{"compound": "NbS₄V", "space_group": "Cmmm, #65", "method": "SevenNet-0 (machine-learned potential)", "atomic volume [Å³/atom]": 19.2}
{"compound": "AlGa₂InP₄ (010) surface", "space_group": "Cm, #8", "system": "film thickness 3.9 Å", "method": "PBEsol", "calculated E_g [eV]": 1.95}
{"compound": "ordered In₀.₅Ga₀.₅P", "space_group": "R3m, #160", "system": "Sn incorporated on the In sublattice (Sn_{In}) (site 1 of 2), 1/8 substitution", "method": "PBEsol", "substitutional energy [eV]": 0.95}
{"compound": "PdNiSi2", "space_group": "Pmc21", "system": "(010) surface, 17.8 Å film", "method": "PBEsol", "work function [eV]": 4.38}
{"compound": "HgZnF4", "system": "(100) film, about 10 Å thick ({110} on the underlying tetragonal axes), with Br for the outermost F", "method": "WC", "work function [eV]": 5.46}
{"compound": "Zr2CSe", "space_group": "R-3m", "system": "(11-20) surface, 6.9 Å film", "method": "PBEsol", "E_surf [J/m2]": 2.06}
{"compound": "CoCuNi₂ (110) surface", "space_group": "Pmm2, #25", "system": "film thickness 8.0 Å", "method": "MACE-MPA-0 (machine-learned potential)", "E_surf [J/m2]": 1.89}
{"compound": "Al₄CuRu", "space_group": "R3̄m, #166", "system": "neutral missing Cu atom (V_{Cu}), pure-element reservoirs, 24-atom supercell", "method": "r²SCAN", "remark": "doubtful: it includes the strain energy of another functional's geometry", "defect formation energy [eV]": 1.27}
{"compound": "half-Heusler LiPZn", "system": "neutral missing Li atom (V_{Li}), supercell of 24 atoms", "method": "r²SCAN", "remark": "doubtful", "net spin magnetisation per cell [μ_B]": 0.406, "maximum spin magnetic moment on a single atom [μ_B]": 0.032}
{"compound": "TaP", "space_group": "P-6m2", "system": "(11-20) surface, 6.6 Å film", "method": "PBEsol", "E_surf [J/m2]": 2.81}
{"compound": "VNbN2", "space_group": "P-6m2", "system": "(11-20) surface, 4.3 Å film", "method": "PBEsol", "mean nearest-neighbour distance [angstrom]": 1.988, "film thickness t from the outermost nuclear positions [angstrom]": 2.811, "smallest interatomic separation [angstrom]": 1.909}
{"compound": "BiNaS₂ (112̄0) surface", "space_group": "R3̄m, #166", "system": "film thickness 6.0 Å", "method": "LDA", "ionization potential [eV]": 4.63}
{"compound": "BGaNP", "space_group": "P6̄m2, #187", "method": "SCAN", "calculated maximum gap around the Fermi energy [eV]": 0.443, "calculated highest occupied to lowest unoccupied eigenvalue gap [eV]": 0.443}
{"compound": "O₂Sn (0001) surface", "space_group": "P3₂21, #154", "system": "film thickness 8.3 Å", "method": "HSE06", "electron affinity (EA) [eV]": 5.22, "experiment": "O2Sn (P42/mnm): electron affinity 4.8 eV"}
{"compound": "SnTe₂Zn", "space_group": "R3m, #160", "system": "two-dimensional (2D) nanosheet, number of layers: 2", "method": "rev-vdW-DF2", "mean nearest-neighbour distance [angstrom]": 2.731, "height difference Δz between the highest and lowest atoms [angstrom]": 13.50, "average layer-to-layer distance [angstrom]": 8.386}
{"compound": "Br₅ClCs₂Te", "space_group": "I4mm, #107", "method": "PBEsol", "v_t (polycrystal) [km s⁻¹]": 1.205, "elastic-constant Debye temperature T_D [K]": 121.8}
{"compound": "ordered GaSe₀.₂₅S₀.₇₅", "space_group": "P3m1, #156", "system": "neutral missing Ga atom (V_{Ga}) (site 3 of 4), pure-element reservoirs, 32-atom supercell", "method": "PET-OMat-S+D3(BJ) (machine-learned potential)", "defect formation energy [eV]": 3.15}
{"compound": "ordered Al₀.₇₅In₀.₂₅P", "space_group": "P4̄3m, #215", "system": "neutral Li at an interstitial site (Liᵢ), supercell of 32 atoms", "method": "PBE", "calculated maximum gap around the Fermi energy [eV]": 1.686, "calculated highest occupied to lowest unoccupied eigenvalue gap [eV]": 0.000}
{"compound": "O₈ScTa₂Y", "space_group": "P2, #3", "system": "neutral missing O atom (V_{O}) (next to 2 Ta and 1 Y), supercell of 24 atoms", "method": "PBEsol", "average outward displacement of the defect's nearest neighbors [angstrom]": -0.042, "maximum atomic displacement in the host lattice [angstrom]": 0.114}
{"compound": "ScAlAs2", "space_group": "R-3m", "system": "(11-20) surface, 7.6 Å film", "method": "optB86b-vdW", "calculated lowest direct bandgap [eV]": 0.279}
{"compound": "Si₅Sn (100) surface", "space_group": "I4̄m2, #119", "system": "5.9-Å-thick slab passivated with hydrogen", "method": "PBEsol", "distance between the slab's top and bottom atomic planes, not counting H [angstrom]": 4.090, "d_min (non-H atoms only) [angstrom]": 2.340}
{"compound": "CN₅Zr₆", "space_group": "P3̄m1, #164", "method": "PET-OMat-S (machine-learned potential)", "bulk modulus [GPa]": 233}
{"compound": "AgSc", "system": "thin film exposing the (110) face, around 7 angstroms thick, outermost scandium swapped out for zinc", "method": "PBEsol", "work function [eV]": 4.25}
{"compound": "B₂NP", "space_group": "P3m1, #156", "system": "neutral N-on-P antisite defect (N_{P}), supercell of 36 atoms", "method": "PBEsol", "average outward displacement of the defect's nearest neighbors [angstrom]": -0.215, "maximum atomic displacement in the host lattice [angstrom]": 0.229}
{"compound": "CHf₄N₃", "space_group": "Pm3̄m, #221", "method": "PBE", "ΔE_f [eV per atom]": -1.55}
{"compound": "BrN₃SnTi₂", "space_group": "P4/mmm, #123", "system": "neutral missing N atom (V_{N}) (5-fold site), supercell of 28 atoms", "method": "PBEsol", "average outward displacement of the defect's nearest neighbors [angstrom]": -0.025, "maximum atomic displacement in the host lattice [angstrom]": 0.763}
{"compound": "Ge₂N₂O", "space_group": "Cmc2₁, #36", "method": "PBEsol", "unit-cell parameter a [angstrom]": 9.343, "lattice constant b [angstrom]": 5.784, "c-axis lattice parameter [angstrom]": 5.128, "experiment": "a = 9.312, b = 5.755, c = 5.105 Å (time-of-flight neutron diffraction, on the paper's own axes)"}
{"compound": "MgO₃Zn₂", "space_group": "P3m1, #156", "method": "PBEsol", "unit-cell parameter a [angstrom]": 3.227, "c-axis lattice parameter [angstrom]": 7.858, "calculated density [g/cm^3]": 4.760, "mean nearest-neighbour distance [angstrom]": 1.968, "smallest interatomic separation [angstrom]": 1.962}
{"compound": "ordered Sc₀.₂₅Al₀.₇₅N", "space_group": "Cm, #8", "method": "PBEsol", "calculated E_g [eV]": 3.62}
{"compound": "ordered AlP₀.₅As₀.₅", "space_group": "R3m, #160", "system": "S incorporated on the P sublattice (S_{P}), 1/7 substitution", "method": "PBEsol", "substitutional energy [eV]": 0.25}
{"compound": "Ni6SiSe2", "space_group": "I4mm", "system": "(100) surface, 7.1 Å film", "method": "PBEsol", "E_surf [J/m2]": 1.45}
{"compound": "Al5InAs5P", "space_group": "Cm", "method": "PET-OMat-S (machine-learned potential)", "bulk modulus [GPa]": 66}